Calculations on Ga2O3 [R3m, No. 160] with DFT-PBEsol (remark: without LO-TO splitting) yield a highest phonon wavenumber at q = 0 (without LO–TO splitting) of 692 cm-1. Experiment gives Ga2O3 (beta (monoclinic), C2/m) a highest zone-centre phonon of 766.2 cm⁻¹ (single crystal, Raman spectroscopy).

Calculations on Pt2SSe5Zr [P3m1, No. 156] with GFN1-xTB (tight binding) (remark: doubtful: it relaxed to a cell whose proportions differ from the given one's by over 8%) yield an electronic density of states near the Fermi level (within about 0.2 eV) of 0.749 states/eV per atom.

Calculations on CdHgTe3Zn [Imm2, No. 44] with Stillinger-Weber (force field) yield a cell volume per atom of 31.9 A^3/atom.

Calculations on BaMg2Sb2O8 [R-3] (on the lattice of BaMg2As2O8) with DFT-r2SCAN yield an average nearest-neighbor distance of 1.965 Å and a mean bond length between the Sb site and its 4 nearest neighbours of 1.866 Å.

Calculations on Ba2S4Si [Ama2, No. 40] with DFT (LDA) yield an electron band mass of 0.87 m0.

Calculations on SeSiY2 [R-3m, No. 166] with r2SCAN-L yield a calculated E_g of 0.00 eV.

Calculations on LiO4SbZn [I-4, No. 82] with DFT-PBEsol yield a Voigt–Reuss–Hill shear modulus of 14.89 GPa, an isotropic Young's modulus in the Voigt–Reuss–Hill (VRH) scheme of 40.23 GPa, an elastic stiffness c11 of 44.27 GPa, an elastic stiffness c12 of 38.85 GPa and an elastic stiffness c13 of 53.10 GPa.

With r2SCAN+rVV10, we obtain for Al2CaGe2 [P-3m1, No. 164] (keeping the YAl2Ge2 lattice) an electronic density of states near the Fermi level (within about 0.2 eV) of 0.137 states/eV per atom.

Calculations on chalcopyrite GeSb2Zn (+3% biaxial strain in (001), no Poisson relaxation) with DFT-PBEsol (remark: without LO-TO splitting) yield a highest phonon wavenumber at q = 0 (without LO–TO splitting) of 206 cm-1.

With DFT-PBEsol, we obtain for Au4Cu [I4/mmm, No. 139] a B_0 of 174 GPa.

With DFT-HSE06, we obtain for O4PbSr2 [P2_1/m, No. 11] a calculated E_g of 3.18 eV. In the lab, O4PbSr2 (orthorhombic Pbam) shows a band gap of 1.75 eV (powder, 300 K, UV-Vis diffuse reflectance).

Calculations on Cu4HgLa2Zn3 [C222, No. 21] with DFT-PBEsol yield an electronic density of states near the Fermi level (within about 0.4 eV) of 0.627 states/eV per atom, a Voigt–Reuss–Hill shear modulus of 16.01 GPa, an isotropic Young's modulus in the Voigt–Reuss–Hill (VRH) scheme of 45.23 GPa, a maximum zone-centre phonon frequency ω_max of the modelled cell of 219.4 cm-1, an excess enthalpy over a mechanical mixture of I4/mmm LaCu2Zn2 and I4/mmm LaCu2Hg2 of 3.354 meV per atom and a ν_H of 0.412.